Calculated properties

jeppeite (K2Ti6O13) (space group C2/m)
functional: HSE06
calculated smallest direct gap: 4.57 eV
measured: band gap 3.5 eV (powder)

KNa2O4V (space group I-42m)
functional: r2SCAN
net magnetic moment μ: 0.00 μB per atom

KO3RbSn2 (space group R-3m)
functional: r2SCAN
net magnetic moment μ: 0.00 μB per atom

BiISe (space group P3m1)
functional: rev-vdW-DF2
volume: 34.6 Å^3/atom
measured: BiISe (Pnma): volume 32.34 Å³/atom (293 K, diffraction)

Al2MgTa (space group P4/mmm)
functional: r2SCAN
crystallographic density Dx: 6.13 g/cc
decomposition energy (negative if stable): 157 meV atom⁻¹
atomization energy per atom: 4.32 eV per atom
total DOS at the Fermi energy: 0.43 per eV per atom

Nb3S4 (space group Pnnm)
functional: r2SCAN+rVV10
bulk elastic modulus: 123 GPa

CrGa20O48Y11 (space group C2)
functional: r2SCANh
volume: 11.4 Å^3/atom

Hf3InO12Rb4Sb (space group P3m1)
functional: PBEsol
hydrogenic donor binding energy: 43.8 meV
aB* of a hydrogen-like donor: 10.9 Å
static dielectric constant for point-charge screening: 14.6